Crystal & Space group & Case & Theory & Remark & Result & experiment \\
\hline
Rb$_{2}$Al$_{2}$As$_{2}$O & C2/m & - & LAK & doubtful & hole effective mass (harmonic mean over directions) 0.521 m_0 & - \\
bismuth niobium oxide BiNbO$_{4}$ & I4$_{1}$/a & with the lattice vectors of BiVO$_{4}$ & TASK & - & calculated minimum direct band gap 3.854 eV & unstrained BiNbO4 (P-1): band gap 3.36 eV (powder, diffuse reflectance) \\
SiC & P3m1 & - & evGW@r²SCAN & - & calculated minimum direct band gap 4.069 eV & SiC (3C, F-43m): smallest direct gap 6.0 eV (298 K) \\
hafnium ruthenium germanide Hf$_{2}$RuGe$_{2}$ & P4/mbm & - & PBEsol & - & mean density of states in a window of roughly ±0.2 eV centred on E$_{F}$ 0.311 states/eV per atom; G$_{VRH}$ 82.97 GPa; isotropic Young's modulus in the Voigt–Reuss–Hill (VRH) scheme 215.3 GPa; elastic tensor component C$_{11}$ 259.5 GPa; elastic tensor component C$_{12}$ 184.3 GPa; elastic tensor component C$_{13}$ 117.2 GPa & - \\
Pb3Cd3S2Se4 & P-3m1 & - & OFR2 & - & hole effective mass (harmonic mean over directions) 0.339 m_0 & - \\
lead zinc selenide Pb$_{2}$Zn$_{3}$Se$_{5}$ & R3m & at a pressure of 3 GPa & HSE06 & - & calculated energy gap 1.0 eV & - \\
Hf$_{3}$VCo$_{4}$ intermetallic & P4/mmm & - & N12 & - & mean density of states in a window of roughly ±0.2 eV centred on E$_{F}$ 1.094 states/eV per atom; degree of spin polarisation around E$_{F}$ 10.59 %; largest local magnetic moment (spin contribution) 0.970 Bohr magnetons; magnetocrystalline anisotropy constant K (K > 0 for an easy axis) -0.695 MJ/m³; atomic orbital magnetic moment (most magnetic element) 0.051 Bohr magnetons & - \\
Pd2PTe3 & P-3m1 & on the lattice of Pd2AsTe3 & MACE-MPA-0 (machine-learned potential) & - & elastic tensor component C$_{44}$ 12.37 GPa; Poisson's ratio ν$_{H}$ in the Hill approximation 0.325; speed of sound (longitudinal, polycrystalline) 2.752 km/s; aggregate shear-wave velocity V$_{S}$ 1.402 km/s; θ$_{D}$^el 161.8 K & - \\
In$_{5}$BP$_{4}$Sb$_{2}$ & Cm & - & HSE06 & - & calculated energy gap 0.0 eV & - \\
C5H6N2O4 & P-1 & +3% biaxial strain in the (010) plane & HSE06+D3 & - & calculated energy gap 5.0 eV & - \\
Ti$_{6}$ZnGa intermetallic & Pm-3 & - & MS2 & doubtful: it includes the strain energy of another functional's geometry & formation enthalpy -0.2 eV per atom & - \\
gold aluminum sulfide AuAlS$_{2}$ & P4$_{2}$/m & - & r2SCAN & - & volume per atom 27 Å^3/atom & - \\
PbZn$_{3}$S$_{2}$Se$_{2}$ & Cmm2 & - & PBEsol & - & ε(0) 14 & - \\
Sc3Ti5C8 & R-3m & on the lattice of Sc3Ti5N8 & r2SCAN & - & mean density of states in a window of roughly ±0.4 eV centred on E$_{F}$ 0.327 states/eV per atom & - \\
strontium tin hydride Sr$_{2}$SnH$_{8}$ & C2/m & (001) plane strained biaxially by -1% & HSE06 & - & calculated energy gap 3.2 eV & - \\
Au$_{2}$CuGa intermetallic & P4/mmm & - & WC & - & formation enthalpy -0.1 eV per atom & - \\